Simulation summary

AgO in P21/c, +1.6% biaxial strain in the (001) plane | HSE06@PBE | computed minimum direct band gap: 0.690 eV
ordered BiTe0.5Se0.5 in P3m1, no. 156, uniaxial strain ∥ [1-100]: -1.5% | PBE0@PBE (remark: doubtful: the step to a band edge, which was taken from another method's bands, may not hold here) | computed minimum direct band gap: 0.872 eV
rhombohedral BaTiO3 in R3m, +3% biaxial strain in the (0001) plane, other dimensions held | LDA | computed minimum direct band gap: 3.262 eV; vs expt.: unstrained BaTiO3 (P4mm): smallest direct gap 3.05 eV (298 K, optical absorption)
GaSbBr6, two-dimensional (2D) nanosheet | HSE06@PBE | computed minimum direct band gap: 3.039 eV
zirconium germanate in Cmmm, no. 65 | GW (G0W0@PBE) | computed minimum direct band gap: 2.761 eV
ordered In0.25Ga0.75Se in P3m1, no. 156, biaxially strained by +2% in the (0001) plane | HSE06+D3(BJ) | computed minimum direct band gap: 0.915 eV
ScAl2InO6 in R3, no. 146 | SCAN | computed minimum direct band gap: 3.981 eV
h-BN in P63/mmc, +0.5% biaxial strain in the (0001) plane | rev-vdW-DF2 | computed minimum direct band gap: 3.482 eV; vs expt.: BN (hexagonal (h-BN), P63/mmc): smallest direct gap 6.4 eV (film, 300 K, photocurrent spectroscopy)
La2YLuO6 in P3m1, -3% biaxial strain in the (0001) plane, other dimensions held | r2SCAN | computed minimum direct band gap: 3.927 eV
In3Ga2Al2As7 in R3m, -1% biaxial strain in the (0001) plane | LDA (remark: doubtful: the gap is so narrow that the bands may be crossed or inverted) | computed minimum direct band gap: 0.022 eV
silicon nitride in I-43d, no. 220, with the lattice vectors of Ge3N4 | HSE06@PBE | computed minimum direct band gap: 3.996 eV; vs expt.: unstrained Si3N4 (γ, spinel, Fd-3m): band gap 5.05 eV (direct)
rock-salt lithium iodide, biaxially strained by -1% in the (001) plane | GLLB-SC | computed minimum direct band gap: 7.313 eV; vs expt.: unstrained LiI (rock salt, Fm-3m): band gap 6.1 eV (mostly low-temperature values)
tetragonal lead titanate | GW (G0W0@PBEsol) | computed minimum direct band gap: 4.618 eV
Zn6SeTe5 in Cm | HSEsol | computed minimum direct band gap: 1.978 eV
WSeTe, two-dimensional (2D) nanosheet, -2.4% in-plane biaxial strain | r2SCAN+rVV10 | computed minimum direct band gap: 1.448 eV
silicon carbide in P3m1, no. 156, at 3 gigapascals | HSE06@PBE | computed minimum direct band gap: 3.923 eV; vs expt.: SiC (3C, F-43m) at ambient pressure: smallest direct gap 5.8 eV (X5v-X1c critical point transition, assigned with band calculation, reflectivity)